formula; symmetry; method; remark; result; expt.
TlSbSe2; Pm; r2SCAN+rVV10; -; volume 29.3 Å^3/atom; TlSbSe2 (Cmmm): volume = 28.21 Å³/atom (diffraction)
zinc telluride (ZnTe); P-43m; PBE; -; E_form -0.37 eV atom⁻¹; ZnTe (F-43m): formation enthalpy = -119 kJ/mol, or -0.618 eV per atom (at 298 K)
Ag3AuTe2; P21; r2SCAN+rVV10; -; "shear modulus G 15 GPa; E 39 GPa"; -
Rb2SnAs2S6; P-3; HSEsol; -; E_form -0.69 eV atom⁻¹; -
CaInBr3; Cmcm; HSE06; -; theoretical minimum direct band gap 4.03 eV; -
La3PbB; Pm-3m; r2SCAN; -; volume 30.6 Å^3/atom; -
InCr3S6; R3; r2SCAN; -; E_form -0.94 eV atom⁻¹; -
UO2Cl; Cmcm; PBEsol; the magnetic order is undecided; total magnetic moment per atom 0.00 Bohr magnetons per atom; -